First-principles data

ScTiC2 (space group No. 166), +2% strain along the [0001] axis, no transverse cell relaxation by GGA-PBE => near-Fermi-level density of states (DOS, window half-width ≈ 0.2 eV) 0.449 states/eV per atom, average Fermi velocity 5.420 10⁵ m/s, total energy per atom referenced to zero strain 4.722 meV per atom, longitudinal stress in uniaxial tension (+) or compression (−) 6.518 GPa
hexagonal GaTe by PBEsol+D3 => near-Fermi-level density of states (DOS, window half-width ≈ 0.2 eV) 0.022 states/eV per atom
CoRuNi2Ge4 (space group No. 6) by GGA-PBEsol => near-Fermi-level density of states (DOS, window half-width ≈ 0.2 eV) 0.402 states/eV per atom
CaZrCo4Si4 (space group No. 12), under uniaxial strain of -1.5% in the [010] direction by DFT-LDA (remark: doubtful: the average over energy may be far from the value at the Fermi level itself, and can even change the other way) => near-Fermi-level density of states (DOS, window half-width ≈ 0.2 eV) 0.552 states/eV per atom
fluorite-type CoSi2, -3% strain along the [111] axis, no transverse cell relaxation by GGA-PBEsol => near-Fermi-level density of states (DOS, window half-width ≈ 0.2 eV) 0.328 states/eV per atom, average Fermi velocity 7.596 10⁵ m/s, longitudinal stress in uniaxial tension (+) or compression (−) -10.85 GPa
Ni2AuAlSb2 (space group R3m) by GGA-PBEsol => near-Fermi-level density of states (DOS, window half-width ≈ 0.2 eV) 0.403 states/eV per atom
SrFeNC2 (space group P4/mmm) by GGA-PBE => near-Fermi-level density of states (DOS, window half-width ≈ 0.2 eV) 0.802 states/eV per atom, spin polarisation near the Fermi level -48.59 %, max. atomic spin moment ms 0.274 μB
WMoO6 (space group No. 123), at a pressure of 12 GPa by GGA-PBEsol => near-Fermi-level density of states (DOS, window half-width ≈ 0.2 eV) 0.071 states/eV per atom
ZrTe2 (space group No. 164) by r²SCAN+D3(BJ) => near-Fermi-level density of states (DOS, window half-width ≈ 0.2 eV) 0.204 states/eV per atom, average Fermi velocity 4.013 10⁵ m/s, GH 20.40 GPa, Young's modulus (Voigt–Reuss–Hill average) 48.83 GPa, elastic constant C11 75.58 GPa, elastic constant C12 15.11 GPa
FeSbS2Te2 (space group No. 187) by GGA-PBEsol => near-Fermi-level density of states (DOS, window half-width ≈ 0.2 eV) 0.652 states/eV per atom, spin polarisation near the Fermi level -11.40 %, max. atomic spin moment ms 1.357 μB
CdSn3O4 (space group No. 221) by GGA-PBEsol (remark: doubtful) => near-Fermi-level density of states (DOS, window half-width ≈ 0.2 eV) 0.130 states/eV per atom
Sr2SbTaO6 (space group No. 123), at a pressure of 8 GPa by r²SCAN (remark: doubtful: the k-mesh, or the interpolation on it, may be too coarse) => near-Fermi-level density of states (DOS, window half-width ≈ 0.2 eV) 0.238 states/eV per atom
Cu5FBr4 (space group No. 139) by GGA-PBEsol => near-Fermi-level density of states (DOS, window half-width ≈ 0.2 eV) 0.093 states/eV per atom
HfZr2N3 (space group No. 71), +2% (100) biaxial strain, out-of-plane dimension fixed by optB88-vdW => near-Fermi-level density of states (DOS, window half-width ≈ 0.2 eV) 0.336 states/eV per atom
FeNiO2 (space group No. 123) by GGA-PBE => near-Fermi-level density of states (DOS, window half-width ≈ 0.2 eV) 1.002 states/eV per atom, average Fermi velocity 1.221 10⁵ m/s, spin polarisation near the Fermi level -91.78 %, max. atomic spin moment ms 3.752 μB
WMoN2 (space group Pmm2) by revTPSS (remark: doubtful: the average over energy may be far from the value at the Fermi level itself, and can even change the other way) => near-Fermi-level density of states (DOS, window half-width ≈ 0.2 eV) 0.523 states/eV per atom
Sr2ZrTaO6 (space group No. 123) by GGA-PBEsol => near-Fermi-level density of states (DOS, window half-width ≈ 0.2 eV) 0.184 states/eV per atom
Nb2CSi (space group Pmmn), at 12 GPa by r²SCAN => near-Fermi-level density of states (DOS, window half-width ≈ 0.2 eV) 0.486 states/eV per atom
Mg2Ni3P (space group R-3m), +1% uniaxial strain along [0001] by GGA-PBE => near-Fermi-level density of states (DOS, window half-width ≈ 0.2 eV) 0.524 states/eV per atom, total energy per atom referenced to zero strain 0.877 meV per atom, longitudinal stress in uniaxial tension (+) or compression (−) 2.272 GPa
fluorite-type AuAl2, at a pressure of 16 GPa by MS2 => near-Fermi-level density of states (DOS, window half-width ≈ 0.2 eV) 0.280 states/eV per atom, average Fermi velocity 11.24 10⁵ m/s
AlBNSb (space group No. 8), -2.25% strain along the [010] axis, no transverse cell relaxation by r²SCAN => near-Fermi-level density of states (DOS, window half-width ≈ 0.2 eV) 0.260 states/eV per atom, total energy per atom referenced to zero strain 6.266 meV per atom, longitudinal stress in uniaxial tension (+) or compression (−) -5.219 GPa
Cu2CdSnO4 (space group P-3m1), at 4 GPa by PBEsol+D3(BJ) => near-Fermi-level density of states (DOS, window half-width ≈ 0.2 eV) 0.521 states/eV per atom, max. atomic spin moment ms 0.001 μB
CdI2-type FeBr2 (space group No. 164), under uniaxial strain of +1% in the [11-20] direction by rev-vdW-DF2 => near-Fermi-level density of states (DOS, window half-width ≈ 0.2 eV) 0.959 states/eV per atom, average Fermi velocity 1.209 10⁵ m/s, spin polarisation near the Fermi level -100 %, max. atomic spin moment ms 3.453 μB, total energy per atom referenced to zero strain 0.439 meV per atom, longitudinal stress in uniaxial tension (+) or compression (−) 0.560 GPa; vs measured: unstrained FeBr2 (P-3m1): ordered moment = 3.9 μB (for Fe)
HfTiSi4 (space group No. 38), +3% equibiaxial strain in (001) by GGA-PBE => near-Fermi-level density of states (DOS, window half-width ≈ 0.2 eV) 0.304 states/eV per atom, total energy per atom referenced to zero strain 24.05 meV per atom, mean in-plane stress σ∥ (positive = tensile) 8.002 GPa